DFT results

Task: estimate the rVV10 result for Sn2Ge3SeTe4 (R3m, rhombohedral) (-1.6% equibiaxial strain in (11-20)).
Answer: volume 30 Å³/atom

Q: What does r2SCAN meta-GGA give for Cd3HgSTe3 (P3m1, trigonal) (uniaxial strain ε = -1.5% along [11-20])?
A: The volume is 33 Å³/atom.

In the lab, AlF3 (R-3c) shows a volume of 10.90 Å³/atom (diffraction).
Task: estimate the DFT (PBEsol) result for α-AlF3 (R-3c).
Answer: volume 11 Å³/atom

Task: estimate the PET-OMat-S (machine-learned potential) result for MgCdSe2 (P-4m2, tetragonal) (+1.5% equibiaxial strain in (100)).
Answer: volume 29 Å³/atom

Q: What does DFT (PBEsol) give for ScAgSe2 (P-3m1, trigonal)?
A: The volume is 21 Å³/atom.

Q: What does AM05 give for CdGaPSe (R3m, rhombohedral)?
A: The volume is 24 Å³/atom.

Q: What does DFT (PBEsol) give for GaAl2B2As5 (R3m, rhombohedral)?
A: The volume is 19 Å³/atom.

Task: estimate the r2SCAN meta-GGA result for B2NSb (R3m, rhombohedral).
Answer: volume 12 Å³/atom